DFT results

With PET-OMat-S+D3(BJ) (machine-learned potential), we obtain for LiTaRhTl (F-43m) a polycrystalline shear modulus in the Voigt-Reuss-Hill approximation of 62.74 GPa, an isotropic Young's modulus in the Voigt–Reuss–Hill (VRH) scheme of 165.9 GPa, a c11 of 203.6 GPa, a c12 of 131.9 GPa, a c44 of 91.21 GPa and an isotropic Poisson ratio (VRH) of 0.323.
Calculations on orthorhombic Al2NiAgCo4 (Cmmm) with EAM (force field) yield a polycrystalline shear modulus in the Voigt-Reuss-Hill approximation of 39.97 GPa, an isotropic Young's modulus in the Voigt–Reuss–Hill (VRH) scheme of 107.1 GPa, an isotropic Poisson ratio (VRH) of 0.340, a longitudinal sound velocity vl (polycrystalline) of 4.823 km s⁻¹, a transverse elastic wave velocity in the polycrystal of 2.375 km s⁻¹ and a Debye characteristic temperature from elastic data of 334.5 K.
With MACE-MPA-0 (machine-learned potential), we obtain for tetragonal AlFe2RuC (P4/mmm) a polycrystalline shear modulus in the Voigt-Reuss-Hill approximation of 105.7 GPa, an isotropic Young's modulus in the Voigt–Reuss–Hill (VRH) scheme of 265.6 GPa, a c11 of 316.7 GPa, a c12 of 115.2 GPa, a c13 of 96.88 GPa and a c33 of 391.8 GPa.
With r2SCAN, we obtain for tetragonal Ag6SrSi2 (P4/mmm) (same cell size and shape as CaAg6Si2) (remark: doubtful) a polycrystalline shear modulus in the Voigt-Reuss-Hill approximation of 40.72 GPa, an isotropic Young's modulus in the Voigt–Reuss–Hill (VRH) scheme of 107.8 GPa, a c12 of 65.82 GPa, a c33 of 143.8 GPa, an isotropic Poisson ratio (VRH) of 0.324 and a longitudinal sound velocity vl (polycrystalline) of 4.429 km s⁻¹.
With PET-OMat-S (machine-learned potential), we obtain for NiAs-type ScTe a polycrystalline shear modulus in the Voigt-Reuss-Hill approximation of 31.53 GPa, an isotropic Young's modulus in the Voigt–Reuss–Hill (VRH) scheme of 81.35 GPa, a c11 of 88.70 GPa, a c12 of 38.90 GPa, a c13 of 59.13 GPa and a c33 of 100.5 GPa.
With MACE-MPA-0 (machine-learned potential), we obtain for trigonal In2AlN2P (P3m1) a polycrystalline shear modulus in the Voigt-Reuss-Hill approximation of 31.66 GPa, an isotropic Young's modulus in the Voigt–Reuss–Hill (VRH) scheme of 85.68 GPa, a c11 of 130.3 GPa, a c12 of 60.40 GPa, a c13 of 76.39 GPa and a c33 of 226.1 GPa.
Calculations on rhombohedral AlIn3GaN5 (R3m) with PBEsol yield a polycrystalline shear modulus in the Voigt-Reuss-Hill approximation of 64.53 GPa, an isotropic Young's modulus in the Voigt–Reuss–Hill (VRH) scheme of 169.6 GPa, a c11 of 251.8 GPa, a c12 of 102.1 GPa, a c13 of 88.47 GPa and a c33 of 312.9 GPa.
Calculations on orthorhombic CuV5C2 (Immm) with PET-MAD-S 1.6 (machine-learned potential) yield a polycrystalline shear modulus in the Voigt-Reuss-Hill approximation of 87.64 GPa, an isotropic Young's modulus in the Voigt–Reuss–Hill (VRH) scheme of 230.1 GPa, an isotropic Poisson ratio (VRH) of 0.313, a longitudinal sound velocity vl (polycrystalline) of 7.074 km s⁻¹, a transverse elastic wave velocity in the polycrystal of 3.692 km s⁻¹ and a Debye characteristic temperature from elastic data of 552.1 K.
With MACE-MPA-0 (machine-learned potential), we obtain for rhombohedral ZrGeO4 (R-3m) a polycrystalline shear modulus in the Voigt-Reuss-Hill approximation of 71.23 GPa, an isotropic Young's modulus in the Voigt–Reuss–Hill (VRH) scheme of 192.1 GPa, a c11 of 301.7 GPa, a c12 of 161.8 GPa, a c13 of 181.2 GPa and a c33 of 255.4 GPa.
With PET-OMat-S (machine-learned potential), we obtain for tetragonal GaNiCo2 (P4/mmm) (remark: doubtful: the cell is unstable against strain in DFT) a polycrystalline shear modulus in the Voigt-Reuss-Hill approximation of 56.90 GPa, an isotropic Young's modulus in the Voigt–Reuss–Hill (VRH) scheme of 153.7 GPa, a c11 of 215.5 GPa, a c12 of 175.8 GPa, a c13 of 140.6 GPa and a c33 of 209.3 GPa.
With MACE-MPA-0 (machine-learned potential), we obtain for monoclinic Ga5P2As2Sb (C2) a polycrystalline shear modulus in the Voigt-Reuss-Hill approximation of 37.18 GPa, an isotropic Young's modulus in the Voigt–Reuss–Hill (VRH) scheme of 94.23 GPa, an isotropic Poisson ratio (VRH) of 0.267, a Vickers hardness HV from an empirical formula of 5.614 GPa, a longitudinal sound velocity vl (polycrystalline) of 4.925 km s⁻¹ and a transverse elastic wave velocity in the polycrystal of 2.776 km s⁻¹.
With r2SCAN, we obtain for rhombohedral LaAlO3 (R-3c) (remark: doubtful: the cell is unstable against strain in DFT) a polycrystalline shear modulus in the Voigt-Reuss-Hill approximation of 85.56 GPa, an isotropic Young's modulus in the Voigt–Reuss–Hill (VRH) scheme of 225.0 GPa, a c11 of 332.9 GPa, a c12 of 171.6 GPa, a c13 of 95.60 GPa and a c33 of 430.3 GPa. Experimentally, LaAlO3 (R-3c) has a C11 of 337 GPa (Brillouin scattering and ultrasound), a C12 of 151 GPa (Brillouin scattering and ultrasound), a C13 of 93 GPa (Brillouin scattering and ultrasound) and a C33 of 411 GPa (Brillouin scattering and ultrasound).
Calculations on FeCo3Pd3 (Cm) with EAM (force field) yield a polycrystalline shear modulus in the Voigt-Reuss-Hill approximation of 50.50 GPa, an isotropic Young's modulus in the Voigt–Reuss–Hill (VRH) scheme of 138.8 GPa, an isotropic Poisson ratio (VRH) of 0.375, a longitudinal sound velocity vl (polycrystalline) of 4.983 km s⁻¹, a transverse elastic wave velocity in the polycrystal of 2.231 km s⁻¹ and a Debye characteristic temperature from elastic data of 319.5 K.
Calculations on orthorhombic AlAg7 (Fmmm) with EAM (force field) yield a polycrystalline shear modulus in the Voigt-Reuss-Hill approximation of 29.83 GPa, an isotropic Young's modulus in the Voigt–Reuss–Hill (VRH) scheme of 81.34 GPa, an isotropic Poisson ratio (VRH) of 0.364, a longitudinal sound velocity vl (polycrystalline) of 3.815 km s⁻¹, a transverse elastic wave velocity in the polycrystal of 1.766 km s⁻¹ and a Debye characteristic temperature from elastic data of 230.4 K.
With r2SCAN, we obtain for ZnTe (P6422) a polycrystalline shear modulus in the Voigt-Reuss-Hill approximation of 30.84 GPa, an isotropic Young's modulus in the Voigt–Reuss–Hill (VRH) scheme of 77.79 GPa, a c11 of 91.87 GPa, a c12 of 29.88 GPa and a c13 of 37.12 GPa. Measurements on ZnTe (F-43m) find a shear modulus of 23.4 GPa and a Young's modulus of 61.1 GPa.
Calculations on hexagonal ZnPd2Y (P63/mmc) with PET-OMAD-S (machine-learned potential) yield a polycrystalline shear modulus in the Voigt-Reuss-Hill approximation of 38.96 GPa, an isotropic Young's modulus in the Voigt–Reuss–Hill (VRH) scheme of 104.3 GPa, a relative total energy (Pmma phase taken as zero) of -119.5 meV/atom, an isotropic Poisson ratio (VRH) of 0.338, a longitudinal sound velocity vl (polycrystalline) of 4.347 km s⁻¹ and a transverse elastic wave velocity in the polycrystal of 2.149 km s⁻¹.
Calculations on monoclinic Os3Ba2O8 (C2/m) with PET-OMat-S (machine-learned potential) yield a polycrystalline shear modulus in the Voigt-Reuss-Hill approximation of 31.37 GPa, an isotropic Young's modulus in the Voigt–Reuss–Hill (VRH) scheme of 85.52 GPa, an isotropic Poisson ratio (VRH) of 0.363, a longitudinal sound velocity vl (polycrystalline) of 4.288 km s⁻¹, a transverse elastic wave velocity in the polycrystal of 1.987 km s⁻¹ and a Debye characteristic temperature from elastic data of 266.4 K.
With PET-OMat-S (machine-learned potential), we obtain for trigonal BiMnCsCl6 (P312) a polycrystalline shear modulus in the Voigt-Reuss-Hill approximation of 5.82 GPa, an isotropic Young's modulus in the Voigt–Reuss–Hill (VRH) scheme of 15.36 GPa, a c11 of 27.64 GPa, a c12 of 15.04 GPa, a c13 of 7.34 GPa and a c33 of 18.28 GPa.
Calculations on tetragonal BiBeNa (P4/nmm) with SevenNet-0 (machine-learned potential) yield a polycrystalline shear modulus in the Voigt-Reuss-Hill approximation of 7.45 GPa, an isotropic Young's modulus in the Voigt–Reuss–Hill (VRH) scheme of 19.84 GPa, a c11 of 35.98 GPa, a c12 of 19.41 GPa, a c13 of 14.51 GPa and a c33 of 19.61 GPa.
With PET-OMat-S (machine-learned potential), we obtain for WCrNi6 (Pmm2) a polycrystalline shear modulus in the Voigt-Reuss-Hill approximation of 95.66 GPa, an isotropic Young's modulus in the Voigt–Reuss–Hill (VRH) scheme of 249.3 GPa, a highest Γ-point phonon frequency of the simulation cell of 302.7 1/cm, an isotropic Poisson ratio (VRH) of 0.303, a longitudinal sound velocity vl (polycrystalline) of 5.629 km s⁻¹ and a transverse elastic wave velocity in the polycrystal of 2.993 km s⁻¹.
With MACE-MPA-0 (machine-learned potential), we obtain for rhombohedral Al4AgPt2Ru (R-3m) a polycrystalline shear modulus in the Voigt-Reuss-Hill approximation of 31.89 GPa, an isotropic Young's modulus in the Voigt–Reuss–Hill (VRH) scheme of 90.01 GPa, a c11 of 250.8 GPa, a c12 of 149.8 GPa, a c13 of 117.3 GPa and a c33 of 254.7 GPa.
With PET-OMat-S (machine-learned potential), we obtain for tetragonal Al2Ni5Co (I4/mmm) a polycrystalline shear modulus in the Voigt-Reuss-Hill approximation of 77.57 GPa, an isotropic Young's modulus in the Voigt–Reuss–Hill (VRH) scheme of 203.4 GPa, a c11 of 320.4 GPa, a c12 of 61.48 GPa, a c13 of 151.6 GPa and a c33 of 246.6 GPa.
With PBEsol, we obtain for tetragonal LuSbO4 (I41/amd) a polycrystalline shear modulus in the Voigt-Reuss-Hill approximation of 46.92 GPa, an isotropic Young's modulus in the Voigt–Reuss–Hill (VRH) scheme of 126.5 GPa, a c11 of 227.8 GPa, a c12 of 59.46 GPa, a c13 of 98.47 GPa and a c33 of 303.9 GPa.
With PET-OMat-S (machine-learned potential), we obtain for hexagonal Pd2Ge3 (P63/mmc) a polycrystalline shear modulus in the Voigt-Reuss-Hill approximation of 24.57 GPa, an isotropic Young's modulus in the Voigt–Reuss–Hill (VRH) scheme of 67.93 GPa, a c11 of 116.4 GPa, a c12 of 82.34 GPa, a c13 of 77.46 GPa and a c33 of 168.1 GPa.
Calculations on orthorhombic Ga2B4AsSb5 (Pmm2) with r2SCAN yield a polycrystalline shear modulus in the Voigt-Reuss-Hill approximation of 64.27 GPa, an isotropic Young's modulus in the Voigt–Reuss–Hill (VRH) scheme of 154.1 GPa, an isotropic Poisson ratio (VRH) of 0.198, a Vickers hardness HV from an empirical formula of 9.705 GPa, a longitudinal sound velocity vl (polycrystalline) of 5.410 km s⁻¹ and a transverse elastic wave velocity in the polycrystal of 3.318 km s⁻¹.
Calculations on monoclinic CHP5O3 (Cc) with SevenNet-0+D3(BJ) (machine-learned potential) (remark: doubtful: it relaxed to a cell whose proportions differ from the given one's by over 8%) yield a polycrystalline shear modulus in the Voigt-Reuss-Hill approximation of 16.86 GPa, an isotropic Young's modulus in the Voigt–Reuss–Hill (VRH) scheme of 43.25 GPa and an isotropic Poisson ratio (VRH) of 0.283.
With MACE-MPA-0 (machine-learned potential), we obtain for monoclinic SnGeSi2O8 (Pm) a polycrystalline shear modulus in the Voigt-Reuss-Hill approximation of 140.2 GPa, an isotropic Young's modulus in the Voigt–Reuss–Hill (VRH) scheme of 349.2 GPa, an isotropic Poisson ratio (VRH) of 0.245, a longitudinal sound velocity vl (polycrystalline) of 8.735 km s⁻¹, a transverse elastic wave velocity in the polycrystal of 5.076 km s⁻¹ and a Debye characteristic temperature from elastic data of 790.4 K.
With PET-OMat-S (machine-learned potential), we obtain for hexagonal HfU2 (P6/mmm) a polycrystalline shear modulus in the Voigt-Reuss-Hill approximation of 78.17 GPa, an isotropic Young's modulus in the Voigt–Reuss–Hill (VRH) scheme of 184.8 GPa, a c11 of 200.3 GPa, a c12 of 81.52 GPa, a c13 of 27.37 GPa and a c33 of 202.6 GPa.
Calculations on CdScPdNi (F-43m) with PET-OMat-S (machine-learned potential) yield a polycrystalline shear modulus in the Voigt-Reuss-Hill approximation of 21.10 GPa, an isotropic Young's modulus in the Voigt–Reuss–Hill (VRH) scheme of 59.66 GPa, a c11 of 119.2 GPa, a c12 of 112.8 GPa, a c44 of 55.97 GPa and an isotropic Poisson ratio (VRH) of 0.413.
Calculations on orthorhombic Ni3Pd2Co2 (Imm2) with PET-OMat-S (machine-learned potential) yield a polycrystalline shear modulus in the Voigt-Reuss-Hill approximation of 79.15 GPa, an isotropic Young's modulus in the Voigt–Reuss–Hill (VRH) scheme of 205.9 GPa, an isotropic Poisson ratio (VRH) of 0.301, a longitudinal sound velocity vl (polycrystalline) of 5.312 km s⁻¹, a transverse elastic wave velocity in the polycrystal of 2.834 km s⁻¹ and a Debye characteristic temperature from elastic data of 409.5 K.
Calculations on RuCu4Al5 (C2/m) with MACE-MPA-0 (machine-learned potential) yield a polycrystalline shear modulus in the Voigt-Reuss-Hill approximation of 64.84 GPa, an isotropic Young's modulus in the Voigt–Reuss–Hill (VRH) scheme of 165.3 GPa, an isotropic Poisson ratio (VRH) of 0.274, a longitudinal sound velocity vl (polycrystalline) of 6.050 km s⁻¹, a transverse elastic wave velocity in the polycrystal of 3.374 km s⁻¹ and a Debye characteristic temperature from elastic data of 460.9 K.
With rVV10, we obtain for triclinic C2H6P10S2 (P-1) a polycrystalline shear modulus in the Voigt-Reuss-Hill approximation of 14.08 GPa, an isotropic Young's modulus in the Voigt–Reuss–Hill (VRH) scheme of 36.33 GPa, an isotropic Poisson ratio (VRH) of 0.290 and a density of states N(E) averaged over approximately EF ± 0.4 eV of 0.110 states/eV per atom.